[DD-RSH-CAM with spin-orbit coupling] rhombohedral CdAlSbTe (R3m): calculated band gap = 1.6 eV
[r2SCAN+rVV10] ZnS (P6222), (10-11) surface (remark: perhaps lowered by a distortion): surface energy = 0.7 J/m²
[Boltzmann equation in r2SCAN+U, with Ba's mass set to 87.6] monoclinic Ba₄Cu₂O₇ (P2₁/c), temperature: 300, mass of: Ba, mass: 87.6: mean lattice thermal conductivity at 300 K by the Boltzmann equation in r2SCAN+U, with one element's mass changed = 4.07 W/(m K), lattice thermal conductivity in its best direction at 300 K by the Boltzmann equation in r2SCAN+U, with one element's mass changed = 4.18 W/(m K), lattice thermal conductivity in its worst direction at 300 K by the Boltzmann equation in r2SCAN+U, with one element's mass changed = 3.97 W/(m K), ratio of the best direction's lattice thermal conductivity to the worst's at 300 K by the Boltzmann equation in r2SCAN+U, with one element's mass changed = 1.05, mean lattice thermal conductivity with one isotope of each element at 300 K by the Boltzmann equation in r2SCAN+U, with one element's mass changed = 4.07 W/(m K), mean width of the phonons, as a share of their frequency, at 300 K by the Boltzmann equation in r2SCAN+U, with one element's mass changed = 2.62 %
[hybrid DFT (HSE06)] tetragonal Ca₂ZrF₈ (P4̄2₁c): calculated band gap = 9.0 eV
[DFT (r2SCAN)] AgAlGeSe4 (I-4): bulk modulus = 36 GPa
[r2SCAN's bands fitted to HSE06's (with spin-orbit coupling)] monoclinic CuGaTeS (Cc), temperature: 600, bands: hse06, carriers: electrons, doping: 19: band gap of the bands used, in HSE06 with spin-orbit coupling = 1.62 eV
[DFT (r2SCAN)] orthorhombic NdGaO₃ (Pnma), temperature: 300, carriers: electrons, doping: 19: longitudinal modulus, as AMSET was given it = 305 GPa
[hybrid DFT (HSE06)] orthorhombic SrAu₂GeSe₄ (I222): calculated band gap = 1.4 eV
[DFT (r2SCAN)] orthorhombic MnCoB (Fmmm): formation energy = -0.2 eV per atom
[Boltzmann equation in r2SCAN] brownmillerite Sr₂ScGaO₅: share of the lattice thermal conductivity that is tunnelling between modes at 300 K by the Boltzmann equation in r2SCAN = 19.00 %, ratio of the best direction's lattice thermal conductivity to the worst's at 300 K by the Boltzmann equation in r2SCAN = 1.03, lattice thermal conductivity in its worst direction at 300 K by the Boltzmann equation in r2SCAN = 3.05 W/(m K), mean width of the phonons, as a share of their frequency, in r2SCAN at 300 K = 3.2 %, mean lattice thermal conductivity at 300 K by the Boltzmann equation in r2SCAN = 3.11 W/(m K)
[DFT (r2SCAN)] rhombohedral Ca₂Rh₃P (R3̄m): shear modulus = 54 GPa, Young's modulus = 142 GPa
[hybrid DFT (HSE06)] ZrCoBi (F-43m): calculated least direct gap = 2.31 eV
[BSE on r2SCAN] švenekite (CaH₄As₂O₈), element: O, site: O2: depth of the O K edge's first peak under the conduction band by the Bethe-Salpeter equation = 2.7 eV, linear dichroism of the O K edge = 6.93 Mb
[r2SCAN's bands fitted to HSE06's (with spin-orbit coupling)] triclinic BiAs₂S₄ (P1): band gap of the bands used, in HSE06 with spin-orbit coupling = 1.36 eV
[hybrid DFT (HSE06)] orthorhombic BaZnF₄ (Cmc2₁): calculated least direct gap = 7.14 eV
[HSEsol] HgGaSbTe (I212121): calculated band gap = 0.4 eV
[Boltzmann equation in r2SCAN] orthorhombic Y₂AuSe (Cmcm) (remark: without scattering by electrons; metallic, and in good metals electrons carry most of the heat; the lattice part leaves out scattering by electrons, so may be too high): ratio of the best direction's lattice thermal conductivity to the worst's at 300 K by the Boltzmann equation in r2SCAN = 2.68, lattice thermal conductivity in its worst direction at 300 K by the Boltzmann equation in r2SCAN = 2.48 W/(m K), mean lattice thermal conductivity in r2SCAN at 300 K = 4.9 W/(m K)
[DFT (r2SCAN)] NdFe4Co (P-6m2), (11-20) surface: surface energy = 1.9 J/m²
[DFT (r2SCAN)] Pt: volume = 15 Å³ per atom [expt.: volume = 15.08 Å³/atom (diffraction)]
[DFT (r2SCAN)] rhombohedral InNbO₃ (R3̄), (0001)-oriented surface: surface energy = 0.0 J/m²
[DFT (r2SCAN)] monoclinic Zr₈C₃O₂ (C2/m), (310)-oriented surface: surface energy = 1.9 J/m²
[r2SCAN, with independent particles] hexagonal Pd₅AuSn₃ (P6₃/mcm): film's extinction coefficient k at 365 nm = 1.94, film's refractive index n at 365 nm = 2.16
[hybrid DFT (HSE06)] rhombohedral Mg₂GeO₄ (R3̄): formation energy = -2.4 eV per atom
[HSEsol] monoclinic Rb₄NaNb₅O₁₅ (Pm): volume = 13 Å³ per atom